Calculations on rhombohedral ordered Sc<sub>0.5</sub>Ga<sub>0.5</sub>N in R-3m (pressurized to 2.5 GPa) with DFT (PBEsol) yield a volume of 10.2 Å³ per atom.

With MS2, we obtain for trigonal IrNaTe<sub>2</sub> in P-3m1 a volume of 24.7 Å³ per atom.

With DFT (r2SCAN), we obtain for orthorhombic ordered In<sub>0.4</sub>Ga<sub>0.6</sub>P<sub>0.4</sub>As<sub>0.6</sub> in Imm2 (under biaxial strain of -2% in the (001) plane) a volume of 23.4 Å³ per atom.

With AM05, we obtain for hexagonal CuTi<sub>6</sub>Te<sub>2</sub> in P-62m a volume of 17.1 Å³ per atom.

With SOGGA11, we obtain for Al6P5As in P-4m2 (-1.6% uniaxial strain along [001]) a volume of 20.7 Å³ per atom.

With mBEEF, we obtain for hexagonal InNb<sub>3</sub> in P6<sub>3</sub>/mmc a volume of 18.6 Å³ per atom. In experiments on InNb3 (Pm-3n), the volume is 18.64 Å³/atom (diffraction).

Calculations on LiAlO2 in R-3m with MACE-MPA-0 (machine-learned potential) yield a volume of 10.0 Å³ per atom. Measurements on LiAlO2 (P41212) find a volume of 10.52 Å³/atom (diffraction).

With PET-MAD-S 1.6 (machine-learned potential), we obtain for TiVWSi6 in Fmm2 a volume of 13.2 Å³ per atom.

With GFN1-xTB (tight binding), we obtain for trigonal ordered AlP<sub>0.5</sub>As<sub>0.5</sub> in P3m1 a volume of 21.4 Å³ per atom.

Calculations on monoclinic PtHf<sub>3</sub>Se<sub>6</sub>Te<sub>2</sub> in P2/m with HSE06+D3(BJ) yield a volume of 24.2 Å³ per atom.

Calculations on CdB2 in P6/mmm with hybrid DFT (HSE06) yield a volume of 11.0 Å³ per atom.

Calculations on Si in Ia-3 (+3% uniaxial strain along [001]) with MACE-MPA-0 (machine-learned potential) yield a volume of 18.7 Å³ per atom. In the lab, unstrained Si (Ia-3) shows a volume of 18.26 Å³/atom (diffraction).

With DFT (PBEsol), we obtain for TaP in R3m a volume of 15.6 Å³ per atom.

Calculations on trigonal RhAg<sub>2</sub>O<sub>2</sub>F in P-3m1 with SevenNet-0 (machine-learned potential) yield a volume of 13.3 Å³ per atom.

Calculations on orthorhombic Mo<sub>4</sub>TiNb in Cmm2 with hybrid DFT (HSE06) yield a volume of 15.8 Å³ per atom.

With PET-OMat-S (machine-learned potential), we obtain for tetragonal Sn<sub>4</sub>NiIr in P4/mmm a volume of 21.4 Å³ per atom.

With DFT-LDA, we obtain for trigonal Ag<sub>3</sub>CoC<sub>6</sub>N<sub>6</sub> in P-31m (remark: doubtful: it relaxed to a cell whose proportions differ from the given one's by over 8%) a volume of 15.6 Å³ per atom.

With DFT (PBEsol), we obtain for tetragonal CuAgSrSi<sub>2</sub> in I-4m2 a volume of 18.2 Å³ per atom.

Calculations on In3Ga2P2Sb3 in C2 (+1.6% biaxial strain in the (010) plane) with DFT (r2SCAN) yield a volume of 29.0 Å³ per atom.

With LAK, we obtain for Sc6Sn2C in Fm-3m a volume of 21.3 Å³ per atom.

Calculations on MgAl2Se4 in R-3m with rev-vdW-DF2 yield a volume of 24.2 Å³ per atom.

Calculations on orthorhombic Ir<sub>2</sub>Fe<sub>3</sub>Cr<sub>3</sub>N<sub>2</sub> in Fmmm with DFT (r2SCAN) (remark: doubtful: the run may have ended in a false, metastable or unconverged electronic or spin state) yield a volume of 11.8 Å³ per atom.

Calculations on monoclinic ordered Ta<sub>0.5</sub>Nb<sub>0.5</sub>OI<sub>2</sub> in Cm with HSE06+D3 yield a volume of 27.4 Å³ per atom.

Calculations on Ag2CdSiSe2Te2 in C2 with DFT (PBEsol) yield a volume of 27.6 Å³ per atom.

Calculations on HfCuAl in P4/nmm with DFT (PBEsol) yield a volume of 16.3 Å³ per atom.

With DFT (PBEsol), we obtain for cubic SnAgSb in F-43m a volume of 25.5 Å³ per atom.

Calculations on hexagonal BaBr<sub>2</sub> (under uniaxial strain of -3% in the [1-100] direction) with TM yield a volume of 32.9 Å³ per atom. Experimentally, unstrained BaBr2 (Pnma) has a volume of 33.90 Å³/atom (diffraction).

With DFT (PBEsol), we obtain for rhombohedral Al<sub>4</sub>BAs<sub>3</sub>Sb<sub>2</sub> in R3m (pressurized to 2 GPa) a volume of 22.8 Å³ per atom.

With vdW-DF3-opt1, we obtain for tetragonal CuLi<sub>4</sub>KO<sub>2</sub>Se in P4/mmm a volume of 16.3 Å³ per atom.

With DFT (r2SCAN), we obtain for Ba2SrZrAl2O9 in P-3m1 a volume of 12.6 Å³ per atom.

Calculations on rhombohedral ordered Sn<sub>0.4</sub>Ge<sub>0.2</sub>Si<sub>0.4</sub> in R-3m (under biaxial strain of -1.6% in the (0001) plane) with PET-MAD-S 1.6 (machine-learned potential) yield a volume of 25.6 Å³ per atom.

Calculations on tetragonal Na<sub>2</sub>K<sub>2</sub>OSe in P4mm (under biaxial strain of -1.6% in the (100) plane) with DFT (r2SCAN) yield a volume of 21.9 Å³ per atom.